DFT results

| Formula | Space group | System | measured | Functional | Remark | Result |
|---|---|---|---|---|---|---|
| MoMnIr2 | P4/mmm | neutral O interstitial, 32-atom cell | - | PBEsol | - | density of electronic states g(E) within roughly 0.4 eV on either side of the Fermi level 0.695 states/eV per atom; spin polarization near the Fermi level -5.42 %; total spin moment per cell 8.287 μ_B |
| C15 TaCo2 | Fd-3m | Ru(Ta), sublattice concentration 1/8 | - | r2SCAN | - | density of electronic states g(E) within roughly 0.4 eV on either side of the Fermi level 1.165 states/eV per atom; spin polarization near the Fermi level -17.76 %; total spin moment per cell 24.28 μ_B; maximum site-projected spin moment 1.637 μ_B |
| SiC2N4 | Pn-3m | - | - | MS0 | - | E_f -0.1 eV per atom |
| Mg2Sc2Cu | I4/mmm | (110) facet, film 4.6 angstroms in thickness | - | PBEsol | - | density of electronic states g(E) within roughly 0.2 eV on either side of the Fermi level 0.963 states/eV per atom |
| K2NaInSb2 | Cmce | V(In)^0, 24-atom supercell | - | HSE06 | - | computed widest gap in the density of states around EF 0.484 eV; computed occupied-unoccupied gap 0.382 eV; total spin moment per cell 2.995 μ_B; maximum site-projected spin moment 0.405 μ_B |
| KCrOsO6 | P312 | (11-20) facet, film 7.6 angstroms in thickness | - | r2SCAN | not the ground state | EA 5.5 eV |
| BaCaZn | P4/mmm | - | - | r2SCAN+D3(BJ) | - | density of electronic states g(E) within roughly 0.4 eV on either side of the Fermi level 0.842 states/eV per atom |
| lautite (CuAsS) | Pnma | - | - | r2SCAN+D3(BJ)-ATM | - | density of electronic states g(E) within roughly 0.4 eV on either side of the Fermi level 0.071 states/eV per atom |
| Cs4RbCuSb2 | R-3m | V(Sb)^0, 32-atom supercell | - | LDA | doubtful | total spin moment per cell 0.000 μ_B; maximum site-projected spin moment 0.000 μ_B |
| ordered Mg0.25Zn0.75S | I-42m | - | Mg0.25Zn0.75S (alloy, P63mc): band gap = 3.95 eV (film, 300 K, optical transmission) | vdW-DF3-opt1 | - | computed widest gap in the density of states around EF 2.251 eV; computed occupied-unoccupied gap 2.251 eV |
| Cu3Au-type PdCu3 | - | (311) facet, film 6.6 angstroms in thickness | - | PBEsol | - | work function 4.8 eV |
| HfZr3Co4 | Pmmm | neutral Hf vacancy, 32-atom cell | - | PBEsol | - | density of electronic states g(E) within roughly 0.4 eV on either side of the Fermi level 0.934 states/eV per atom |
| PdAg2F5 | C2/c | (100) facet, film 10.0 angstroms in thickness | - | BLYP | doubtful: it includes the strain energy of another functional's geometry | surface energy γ 0.1 J m-2 |
| GeSiCSn | Pm | neutral C vacancy (next to 1 Si), 32-atom cell | - | r2SCAN | - | density of electronic states g(E) within roughly 0.4 eV on either side of the Fermi level 0.164 states/eV per atom |
| Ti2V2C3 | C2/m | - | - | PBEsol | - | V/N 11 Å3/atom |
| Fe6CoSi | P4/mmm | Al substituting for Si, 1 in 4 | - | PET-OMat-S (machine-learned potential) | - | energy of substitution 0.3 eV |